When CdS (space group P63mc) (biaxial ε∥ = +1%, (10-10) plane) is calculated with DFT-LDA, the electron effective mass m* is 0.10 m_e. Measurements on unstrained CdS (hexagonal, P63mc) find an electron mass of 0.21 m_e. We ran PET-OMat-S+D3(BJ) (machine-learned potential) on ordered W0.75Mo0.25Se2 (space group Imm2) (biaxial ε∥ = -1.5%, (010) plane) and found that its strain energy per atom is 6.176 meV atom⁻¹ and its average of the two in-plane principal stresses (tension taken as positive) is -3.414 GPa. When 3C-SiC (space group F-43m) is calculated with DFT-LDA, the a-axis length is 4.328 angstrom, the mass density is 3.285 g cm⁻³, the ⟨dNN⟩ is 1.874 angstrom, the minimum first-shell distance around Si is 1.874 angstrom and the longest Si bond length in the first coordination shell is 1.874 angstrom. Experimentally, it has a = 4.36 Å (3C, 300 K) and a density of 3.21 g/cm³ (β, cubic, theoretical). We ran PET-OMat-S (machine-learned potential) on Na2MgSe2 (space group Ibam) (uniaxial strain ε = -1.2% along [001]) and found that its average volume per atom is 26 A^3/atom. When eta-Hf3N2 (biaxial ε∥ = -2%, (0001) plane) is calculated with rev-vdW-DF2, the average volume per atom is 13 A^3/atom. We ran LAK on AgAl (space group Cmmm) (remark: doubtful: it includes the strain energy of another functional's geometry) and found that its E_form is 0.1 eV atom⁻¹. When marcasite-type RuAs2 is calculated with AM05, the calculated bandgap is 0.5 eV. In experiments on RuAs2 (Pnnm), the band gap is 0.8 eV (powder, 300 K, optical reflectance). We ran r²SCAN on RuPtPdNi (space group Pmmm) and found that its average DOS within approximately ±0.2 eV of the Fermi level is 1.389 states/eV per atom and its average Fermi velocity is 3.058 10⁵ m/s. We ran GGA-PBE on Mn2VNbO6 (space group R3) (remark: not the ground state) and found that its net magnetization is 1.2 μB per atom. We ran GGA-PBE on ordered Cd0.5Zn0.5S (space group R3m) (biaxial ε∥ = -0.5%, (10-10) plane) and found that its calculated minimum vertical band gap is 1.409 eV. We ran GGA-PBE on 2H-AlN (uniaxial strain ε = +2.4% along [11-20]) and found that its a-axis length is 3.131 angstrom, its cell length c is 4.992 angstrom, its mass density is 3.164 g cm⁻³, its ⟨dNN⟩ is 1.905 angstrom, its minimum first-shell distance around N is 1.905 angstrom and its longest N bond length in the first coordination shell is 1.916 angstrom. Measurements on unstrained AlN (P63mc) find a density of 3.23 g/cm³ (typical polycrystalline ceramic). Measurements on unstrained AlN (wurtzite, P63mc) find a = 3.11, c = 4.98 Å (300 K). When ordered Nb0.25Ta0.75Si (space group Pmmm) is calculated with revTPSS, the average DOS within approximately ±0.2 eV of the Fermi level is 0.403 states/eV per atom.